Sm3FeGaS7 (P63): theory against experiment

### Lattice constant a
| source | value | notes |
|---|---|---|
| DFT-PBE | 9.797 Å | calculated |
| expt. | 9.747 Å | powder XRD |
| expt. | 9.788 Å | 293 K, diffraction |

### Lattice constant c
| source | value | notes |
|---|---|---|
| DFT-PBE | 6.183 Å | calculated |
| expt. | 6.058 Å | powder XRD |
| expt. | 6.099 Å | 293 K, diffraction |

### Volume
| source | value | notes |
|---|---|---|
| DFT-PBE | 21.41 Å³/atom | calculated |
| DFT-r2SCAN | 21.37 Å³/atom | calculated |
| expt. | 21.08 Å³/atom | 293 K, diffraction |